Simulation summary

| crystal | space group | method | result | expt. |
|---|---|---|---|---|
| hcp Sc | - | RPBE | net spin moment 0.47 μ_B/atom | - |
| Ca3Cr2Si3O12 | Ia-3d | r2SCAN+D4 | local spin moment on Cr 2.43 μ_B | - |
| NdVO4 | I41/amd | r2SCAN+D3 | lattice parameter a 7.338 Å; lattice parameter c 6.427 Å | a = 7.331, c = 6.436 Å (powder) |
| alpha-La | - | r²SCAN | local spin moment on La 0.00 μ_B | - |